Calculated properties

Crystal	Symmetry	System	Theory	Remark	Result	experiment
TiMoC	R3m	-	MACE-MPA-0 (machine-learned potential)	without LO-TO splitting	highest phonon wavenumber at q = 0 (without LO–TO splitting) 502 cm⁻¹	-
rock-salt SrTe	-	-	PBEsol	-	average lattice thermal conductivity at room temperature 9.230 W m-1 K-1; mean phonon thermal conductivity κ_ph at room temperature, excluding phonon-isotope scattering 9.524 W m-1 K-1	-
zinc-blende CdS	-	-	PBE	-	isotropic shear modulus μ (Hill approximation) 17.41 GPa; modulus of elasticity (Hill average) 47.12 GPa; single-crystal elastic constant C11 66.52 GPa; single-crystal elastic constant C12 46.91 GPa; single-crystal elastic constant C44 25.56 GPa	CdS (P63mc): shear modulus 15 GPa, Young's modulus 45 GPa
CsRbBr₂	P4/mmm, No. 123	-	PBE	-	polycrystalline transverse sound velocity 1.302 km/s; Θ_D (elastic) 119.6 K	-
NaCl-type BaSe	-	ε_[111] = -1%, uniaxial	GW (G0W0 from PBE)	-	theoretical bandgap 3.03 eV	unstrained BaSe (NaCl type, Fm-3m): band gap 3.42 eV (single crystal, 2 K, indirect, X conduction band to Γ valence band)
Ca₂MoWO₈	I4̄, No. 82	-	PBEsol	-	extraordinary minus ordinary refractive index 0.019	-
IrCuAl	P3m1, No. 156	-	PBEsol	-	electrical resistivity at 300 K 17.6 μΩ·cm	-
rock-salt LiF	-	external pressure of 10 GPa	PBEsol	-	a 3.863 Å; mass per unit volume 2.989 g cm⁻³; average nearest-neighbour interatomic distance 1.931 Å; shortest F nearest-neighbour distance 1.931 Å; longest F bond length in the first coordination shell 1.931 Å; relative change in volume ΔV/V_0 -10.14 %	LiF (cubic, Fm-3m) at ambient pressure: density 2.635 g/cm³ (293 K); LiF (rock salt, Fm-3m) at ambient pressure: a = 4.025 Å
rutile SnO2	P42/mnm	+0.75% biaxial strain in the (001) plane	PBEsol	-	theoretical min. direct gap 0.773 eV	unstrained SnO2 (rutile, P42/mnm): band gap 3.8 eV (powder, UV-vis-NIR diffuse reflectance)
body-centered cubic Rb	-	biaxially strained by +1.6% in the (001) plane, cell otherwise fixed	PBEsol	-	300 K lattice-scattering resistivity in the basal plane 15.99 μΩ·cm; c-axis resistivity due to electron-phonon scattering at room temperature 16.61 μΩ·cm; electron-phonon interaction constant lambda 0.189; average distance an electron travels between collisions at room temperature 16.45 nm	unstrained Rb (bcc (A2), Im-3m): resistivity 11.29 μΩ cm; unstrained Rb (bcc, Im-3m): resistivity 12.5 μΩ cm (293 K)
Na₂Te	Fm3̄m, No. 225	external pressure of 1.5 GPa	LDA	-	cell volume per atom 28.5 Å³ per atom	Na2Te (Fm-3m) at ambient pressure: volume 32.60 Å³/atom (diffraction)
AgGaTe₂	I4̄2d, No. 122	-	HSE06@PBE	-	theoretical bandgap 1.11 eV	band gap 1.36 eV
WCu	P4/nmm, No. 129	-	LAK	-	DOS near E_F (about ±0.2 eV) 0.444 states/eV per atom; average band velocity magnitude at E_F 4.384 10⁵ m/s	-
TiW3Al2C2	P3m1	-	PET-OMat-S (machine-learned potential)	-	single-crystal elastic constant C44 118.5 GPa; Voigt-Reuss-Hill Poisson ratio ν_VRH 0.269; isotropic aggregate V_P 5.532 km/s; polycrystalline transverse sound velocity 3.111 km/s; Θ_D (elastic) 432.9 K	-
MgZn₂O₃	I4̄m2, No. 119	ε_[001] = +4.5%, uniaxial	PBE+D3(BJ)	-	effective mass of electrons 0.23 m_0	-
B2 ScCd	Pm3̄m, No. 221	-	LDA	-	compression modulus 85 GPa	-
YNi2Si2	I4/mmm	-	PET-OMAD-S (machine-learned potential)	-	isotropic shear modulus μ (Hill approximation) 67.97 GPa; modulus of elasticity (Hill average) 175.1 GPa; single-crystal elastic constant C11 230.4 GPa; single-crystal elastic constant C12 67.64 GPa; single-crystal elastic constant C13 106.9 GPa; single-crystal elastic constant C33 216.3 GPa	-
wurtzite BP	P63mc	-1% biaxial strain in the (0001) plane	HSE06	-	theoretical bandgap 1.63 eV	unstrained BP (adamantine, F-43m): band gap 2.0 eV (300 K)
WCo₂Al	P4/mmm, No. 123	-	SevenNet-0 (machine-learned potential)	-	lowest optical-branch frequency at the BZ center (negative for an imaginary mode) 108.6 cm⁻¹	-
Al₂PSb	P3m1, No. 156	external pressure of 0.5 GPa	PBE	doubtful: the gap is so narrow that the bands may be inverted	reciprocal of the direction-averaged inverse hole effective mass 0.266 m_0	-
NaMoO₂	R3̄m, No. 166	in the NaCoO₂ lattice	PBEsol	-	average nearest-neighbour interatomic distance 2.095 Å; mean distance d_avg of the 6 nearest atoms from the Mo site 2.084 Å	-
InAl₃P₄	P4̄m2, No. 115	-	PBEsol	-	single-crystal elastic constant C13 63.10 GPa; single-crystal elastic constant C33 116.8 GPa; single-crystal elastic constant C44 54.19 GPa; Voigt-Reuss-Hill Poisson ratio ν_VRH 0.282; empirically estimated Vickers hardness 6.288 GPa; isotropic aggregate V_P 6.683 km/s	-
B₂NP	Amm2, No. 38	ε_[100] = -1.5%, uniaxial	LDA	-	cell volume per atom 10.2 Å³ per atom	-
rock-salt ScS	Fm3̄m, No. 225	external pressure of 2.5 GPa	PBE	-	cell volume per atom 17.2 Å³ per atom	ScS (Fm-3m) at ambient pressure: volume 17.23 Å³/atom (diffraction)